Computed values

CaBi$_{2}$SnO$_{6}$ (No. 146) by r²SCAN → V/N 15 A^3/atom
HZO (No. 12) by HSE → calculated VBM–CBM gap 5.8 eV
NaCl-type cadmium selenide, -1% equibiaxial strain in (001) by HSE (remark: without LO-TO splitting) → maximum zone-center phonon frequency (no LO-TO splitting) 99 cm-1 [lab value: unstrained CdSe (wurtzite, P63mc): zone-centre TO phonon = 172 cm⁻¹ (single crystal, E1)]
TiRh2Ni (P4/mmm) by GAM → V/N 14 A^3/atom
Na$_{2}$YAgI$_{6}$ (No. 146) by HSE (remark: doubtful) → CBM effective mass 1.27 m₀
Ti$_{2}$Sn$_{3}$S$_{4}$Se$_{6}$ (No. 156) by r2SCAN+rVV10 → V/N 24 A^3/atom
RhPdZnGa (No. 99) by GGA-PBEsol (remark: without LO-TO splitting) → maximum zone-center phonon frequency (no LO-TO splitting) 221 cm-1
Ga2AlP3 (I-4m2), at 3 GPa by GGA-PBEsol (remark: without LO-TO splitting) → maximum zone-center phonon frequency (no LO-TO splitting) 461 cm-1
tetragonal silver gallium sulfide, +3% equibiaxial strain in (110), other strain components zero by DD-r2SCANH → calculated minimum direct energy gap 2.415 eV [lab value: unstrained AgGaS2 (I-42d): band gap = 2.7 eV (300 K, thermal gap)]
RuCoAl$_{2}$ (No. 225) by r²SCAN → crystal density 7.206 g/cm3, mean nearest-neighbour (NN) spacing 2.521 Å, unit-cell edge length a 5.821 Å, average distance from the Co site to its 8 nearest neighbors 2.521 Å
Bi$_{2}$OS$_{2}$ (No. 129), +2% equibiaxial strain in (001) by r2SCAN+D3(BJ) → wavenumber of the lowest-lying optical phonon at the Brillouin zone centre (negative if imaginary) -65.39 cm-1
rock-salt BaO (Fm-3m), +0.5% biaxial strain in the (110) plane by r²SCAN → V/N 21 A^3/atom
Sr$_{2}$PtP (No. 38) by HSE → ΔE$_{f}$ -1.0 eV atom⁻¹
FrTlIBr (P2/m) by GGA-PBEsol → ΔE$_{f}$ -1.2 eV atom⁻¹
La$_{3}$Zn$_{2}$Si (No. 123) by GGA-PBEsol → V/N 25 A^3/atom
NaLiV$_{2}$S$_{4}$ (No. 164) by PET-OMAD-S (machine-learned potential) → V/N 15 A^3/atom
potassium thiotellurite (No. 9) by PET-OMAD-S (machine-learned potential) → V/N 30 A^3/atom [lab value: K2TeS3 (P21/c): volume = 31.75 Å³/atom (293 K, diffraction)]
Ag$_{5}$Sn (No. 155), +3.6% equibiaxial strain in (10$\bar{1}$0), other strain components zero by MVS → calculated VBM–CBM gap 0.0 eV
MgScZr (No. 129) by HSE → density of states within about 0.2 eV of the Fermi energy 0.562 states/eV per atom
InGa$_{3}$P$_{3}$As (No. 38), uniaxial strain ε = +0.5% along [001] by GGA-PBEsol → wavenumber of the lowest-lying optical phonon at the Brillouin zone centre (negative if imaginary) 56.58 cm-1
K4Be4AsP3 (Imm2) by HSE12 → calculated minimum direct energy gap 1.910 eV, m$_{h}$* (harmonic average over directions) 0.398 m₀, VRH shear modulus G 36.64 GPa, E$_{Hill}$ 87.48 GPa, Poisson's ratio (Voigt–Reuss–Hill average) 0.194, longitudinal wave speed c$_{L}$ in a polycrystal 6.403 km s⁻¹
AlB$_{2}$N$_{3}$ (No. 44) by HSE → calculated VBM–CBM gap 4.5 eV
Cd$_{3}$HgMn$_{2}$Te$_{6}$ (No. 156) by PBEsol+DMFT (remark: not the ground state) → largest lasting magnetic moment of any d shell in the paramagnetic regime 4.835 μ_B, maximum instantaneous local moment of a d shell 4.852 μ_B
Hf$_{2}$MnRh (No. 123), uniaxial strain ∥ [110]: +1.6%, transverse dimensions constant by SevenNet-l3i5 (machine-learned potential) (remark: without LO-TO splitting) → maximum zone-center phonon frequency (no LO-TO splitting) 185 cm-1
orthorhombic HgZn3SeTeS2 (Pmm2, #25) by r²SCAN (remark: doubtful) → m$_{h}$* (harmonic average over directions) 0.569 m₀
YNi$_{3}$Mn$_{2}$ (No. 191) by GGA-PBEsol → c$_{13}$ 80.28 GPa, c$_{33}$ 273.6 GPa, c$_{44}$ 69.56 GPa, maximum local spin moment 2.961 μ_B, Poisson's ratio (Voigt–Reuss–Hill average) 0.249, longitudinal wave speed c$_{L}$ in a polycrystal 5.484 km s⁻¹
triclinic AlInCu2OSe3 (#1) by MACE-MPA-0+D3(BJ) (machine-learned potential) → bulk modulus 62 GPa
ZrNbWPd (No. 71), uniaxial strain ε = +1% along [010] by GGA-PBEsol (remark: without LO-TO splitting) → maximum zone-center phonon frequency (no LO-TO splitting) 247 cm-1
HfW$_{2}$Si$_{6}$ (No. 21) by GGA-PBEsol (remark: doubtful: the average over energy may be far from the value at the Fermi level itself, and can even change the other way) → density of states within about 0.2 eV of the Fermi energy 0.271 states/eV per atom
Sr$_{2}$CaNi$_{3}$Si$_{6}$ (No. 12) by HSE → V/N 18 A^3/atom
In2Ga3As4Sb (Cm), on the lattice of In2Al3As4Sb by r²SCAN (remark: without LO-TO splitting) → maximum zone-center phonon frequency (no LO-TO splitting) 252 cm-1
SnSiO$_{4}$ (No. 65), strained +1.5% in shear between [001] and [010] by r2SCAN-L → calculated VBM–CBM gap 2.4 eV